Simulation summary

formula	space group	case	functional	remark	result	experiment
CuFeO2	C2/m	-	DFT-PBEsol	-	mean distance between the iron site and the 4 closest atoms 1.981 Å	-
Fe2Pt3Co7	C2/m	-	DFT-HSE06	-	atomic volume 13.1 Å^3/atom	-
TiGeO4	P21/c	-	DFT-PBEsol	-	enthalpy of formation -2.43 eV/atom	-
La2BiAs	P4/mmm	under an applied pressure of 2 GPa	DFT (LDA)	-	density of states within about 0.2 eV of the Fermi energy 0.114 states/eV per atom	-
Co2Fe5Pd	Imm2	-	SevenNet-0 (machine-learned potential)	-	bulk modulus B_0 119 GPa	-
B2Br3I3	P-6	at 1 GPa	HSE06+D3	-	calculated band gap E_g 3.49 eV	-
Hf11Mo	Immm	-	r2SCAN+SOC	-	density of states within about 0.4 eV of the Fermi energy 1.081 states/eV per atom	-
Pt5Cu2Al7	Cmmm	-	AM05	-	density of states within about 0.4 eV of the Fermi energy 0.248 states/eV per atom	-
Ag8Cu	C2/m	biaxial ε_∥ = +1.5%, (100) plane	DFT-r2SCAN	-	cell parameter a 9.679 Å; lattice parameter b 2.906 Å; lattice constant c 12.03 Å; ρ 10.08 g cm⁻³; mean NN distance 2.783 Å; shortest Cu–X distance (X in the first shell) 2.682 Å	-
CIN	P4/nmm	-	rVV10	without LO-TO splitting	ω_max(Γ) 2140 cm⁻¹	CIN (R3m): highest zone-centre phonon = 2172 cm⁻¹ (78 K, Raman)
VCu3	Pm-3m	-	r2SCAN+SOC	-	density of states within about 0.2 eV of the Fermi energy 0.508 states/eV per atom; largest on-site spin moment 2.352 Bohr magnetons; maximum absolute m_orb over all atomic sites 0.012 Bohr magnetons	-
ordered Cs2Cd0.5Zn0.5Sn	C2/m	-	optB86b-vdW	doubtful: it includes the strain energy of another functional's geometry	enthalpy of formation -0.26 eV/atom	-
AuCl3	P21/c	-	HSE06+D3	-	shortest Cl–X distance (X in the first shell) 2.241 Å; distance from chlorine to the furthest atom in its first coordination sphere 2.346 Å	-
2H-TaSe2	P63/mmc	ε = -3% along [11-20], all other strain components zero	rVV10	-	density of states within about 0.2 eV of the Fermi energy 0.848 states/eV per atom; strain energy 9.954 meV/atom; applied uniaxial stress (σ > 0 for tension) -4.819 GPa	-
ordered PbSe0.5Te0.5	-	2D sheet, lattice fixed to that of Sn2SeTe	GW (G0W0@r2SCAN)	-	freestanding-film absorptance A(589 nm) 5.824 %; freestanding-film absorptance A(193 nm) 8.317 %	-
AuInSn4	I-4m2	-	BEEF-vdW	-	density of states within about 0.2 eV of the Fermi energy 0.602 states/eV per atom	-
Fe3Al	Fm-3m	-1% biaxial strain in the (111) plane	PET-OMat-S (machine-learned potential)	-	atomic volume 11.5 Å^3/atom	-
MgP2O6	C2/m	-	DFT-PBEsol	-	enthalpy of formation -2.29 eV/atom	-
CaZnCdWO6	R3	-	MACE-MPA-0 (machine-learned potential)	without LO-TO splitting	ω_max(Γ) 782 cm⁻¹	-
In2GaP2As	Immm	-	DFT-HSE06	-	density of states within about 0.2 eV of the Fermi energy 0.445 states/eV per atom	-
LaCu5	F-43m	-	PET-MAD-S 1.6 (machine-learned potential)	-	Hill shear modulus 26.90 GPa; Hill-averaged Young's modulus 73.35 GPa; elastic constant C11 122.9 GPa; elastic constant C12 72.65 GPa; elastic constant C44 28.17 GPa; isotropic Poisson ratio (VRH) 0.363	-
Sr2SnI6	R-3m	-	r2SCAN+rVV10	-	enthalpy of formation -1.72 eV/atom	-
Ca8Pd5AuZn2	Fmm2	Fmm2 order with 33% unlike pairs	SevenNet-l3i5 (machine-learned potential)	-	atomic volume 24.8 Å^3/atom	-
Zn2Ga3AlO8	R-3m	+5.4% shear strain between [1-100] and [0001]	DFT-PBEsol	doubtful	hole eff. mass (directional harmonic avg.) 1.407 mₑ	-
P4S9	P21/c	-1% axial strain in the [100] direction	PET-OMAD-S+D3(BJ) (machine-learned potential)	-	strain energy 0.172 meV/atom; applied uniaxial stress (σ > 0 for tension) -0.242 GPa	-
spinel Ni2GeO4	-	under an applied pressure of 5 GPa	WC	-	magnetic moment 0.57 Bohr magnetons per atom	-
SrZrWO6	P312	-	TASK	doubtful	hole eff. mass (directional harmonic avg.) 3.200 mₑ	-
Cu3Ag3In2	R-3m	biaxial ε_∥ = +1.5%, (10-10) plane	DFT-PBEsol	doubtful	strain energy 1.851 meV/atom	-
AgIn	R-3m	-	DFT-r2SCAN	-	atomic volume 20.8 Å^3/atom	-
Ge6PbTe8	R-3	-	rev-vdW-DF2	-	atomic volume 30.6 Å^3/atom	-
Sr2CrO3H	Immm	-	DFT-PBEsol	not the ground state	enthalpy of formation -2.17 eV/atom	-
MgCd2Zn4Te7	R3m	-	AK13	-	average electron effective mass 0.19 mₑ	-